Calculated properties

* tetragonal HfTa₂N (No. 129): PET-OMat-S (machine-learned potential) V/N 15 Å³ per atom
* rhombohedral Ga₂Se₂Te (No. 160), same cell size and shape as Sb₂Se₂Te: LDA electronic density of states near the Fermi level (within about 0.2 eV) 0.528 states/eV per atom
* trigonal InAl₃N₂As₂ (No. 156), +2.4% shear, axes [11̄00] and [112̄0]: HSE06 theoretical bandgap energy 0.0 eV
* rhombohedral Al₅P₄Sb (No. 160), (0001) in-plane biaxial strain of +1%: PET-OMAD-S (machine-learned potential) E(ε) − E(0) 2.058 meV per atom, mean in-plane normal stress in the tension-positive convention 1.469 GPa
* orthorhombic Cs₂Cu₂Cl₂IBr (No. 38), +4.5% [001] uniaxial strain: r2SCAN V/N 32 Å³ per atom
* orthorhombic SnO₂ (No. 61): HSE06 theoretical bandgap energy 2.5 eV [measured: SnO2 (phase not stated): band gap = 3.5 eV (before swift heavy ion irradiation)]
* orthorhombic SrMgZn₂ (No. 38): optPBE-vdW enthalpy of formation -0.2 eV per atom
* wurtzite CdTe (No. 186), +4.5% shear, axes [112̄0] and [11̄00]: HSE06 theoretical direct band gap 1.444 eV, E(ε) − E(0) 3.107 meV per atom, shearing stress 0.628 GPa [measured: CdTe (wurtzite, P63mc): band gap = 1.53 eV (nanostructure, micro-photoluminescence)]
* monoclinic Ca₂Sc₂O₅ (No. 12): r2SCAN+D3(BJ) one-third of the trace of the high-frequency dielectric tensor 3.909, mean long-wavelength refractive index 1.977
* In2PbBr2I2 (C2/m), +0.8% biaxial strain in the (100) plane: M05 theoretical bandgap energy 3.0 eV
* tetragonal Ti₂MoSb (No. 123): MACE-MPA-0 (machine-learned potential) (remark: without LO-TO splitting) highest phonon wavenumber at q = 0 (without LO–TO splitting) 184 cm^-1
* In7PAs5Sb (R3m): PET-OMat-S (machine-learned potential) Hill-averaged shear modulus G_H 23.63 GPa, VRH-averaged elastic modulus E 60.74 GPa, elastic constant C11 82.68 GPa, elastic constant C12 31.43 GPa, elastic constant C13 26.41 GPa, elastic constant C33 90.96 GPa